Calculated properties

Calculations on LaNiBN (P4/nmm) (ε_biax = +2.4% in the (110) plane) with PBEsol yield a volume of 13 Å³ per atom. When unstrained LaNiBN (P4/nmm) is measured, the volume is 13.29 Å³/atom (diffraction).